Calculated properties

1. nickel aluminum oxide NiAl3O6 (P1): DFT-r2SCAN compression modulus 244 GPa
2. NbMnFeAl intermetallic (F-43m): DFT-r2SCAN compression modulus 144 GPa
3. ScOs2Sb (Fm-3m): DFT-r2SCAN compression modulus 222 GPa
4. MnCdGeO4 (P4122): r2SCAN+U+rVV10 compression modulus 163 GPa
5. Fe4Rh3Pd intermetallic (Im-3m): DFT-r2SCAN compression modulus 203 GPa
6. TiMoRe2 intermetallic (Fm-3m): DFT-r2SCAN compression modulus 291 GPa
7. Cu29MgO24(AsO4)4 (P-1): DFT-r2SCAN compression modulus 148 GPa
8. YCu6O8 (Fm-3m): r2SCAN+U compression modulus 141 GPa
9. Cr4CH3 (R-3m): DFT-r2SCAN compression modulus 117 GPa
10. Zn3Si7P6 (I-43m): LAK compression modulus 93 GPa
11. paramontroseite VO2: DFT-r2SCAN compression modulus 89 GPa; vs experimental value: VO2 (monoclinic M1, P21/c): bulk modulus = 213 GPa (300 K, high-pressure powder XRD)
12. FeNi3Al2 intermetallic (P-3m1): DFT-r2SCAN compression modulus 180 GPa
13. SrGa2Si2O8 (P21/c): DFT-r2SCAN compression modulus 77 GPa
14. bismuth niobium oxide BiNbO4 (P3): DFT-r2SCAN compression modulus 16 GPa
15. LaCd2 (P6/mmm): DFT-r2SCAN compression modulus 47 GPa
16. HgZn4Se5 (I-4): r2SCAN+rVV10 compression modulus 65 GPa